Rb2Na2MgZn3P4 (space group Fmm2)
functional: r2SCAN
highest zone-center phonon frequency of the computed cell: 350.3 cm-1

scheelite-type yttrium orthovanadate
functional: r2SCAN
mean atomic volume: 12 Å3/atom
experimental value: YVO4 (I41/amd): volume = 13.28 Å³/atom (diffraction)

CsLuTe2 (space group #166)
functional: LDA
calculated VBM–CBM gap: 0.9 eV

Zn2Y2Cu2As3P (space group #8), +2% biaxial strain parallel to (001), zero out-of-plane strain
functional: PET-OMAD-S (machine-learned potential)
E(ε) − E(0): 8.351 meV/atom
direction-averaged in-plane stress σip (positive for tension): 3.497 GPa

beta-niobium monohydride
functional: r2SCAN+rVV10
DOS within ~0.2 eV of EF: 0.254 states/eV per atom
avg. Fermi velocity vF: 6.548 10⁵ m/s

Ti4Ni4In2SbAs (space group #82)
functional: DSH
calculated lowest direct band-gap energy E_dir: 0.237 eV

Ca3NbSn2O9 (space group P-3m1)
functional: HSE06
enthalpy of formation: -2.3 eV per atom

Cu2SbTe (space group #38)
functional: PBEsol
mean atomic volume: 20 Å3/atom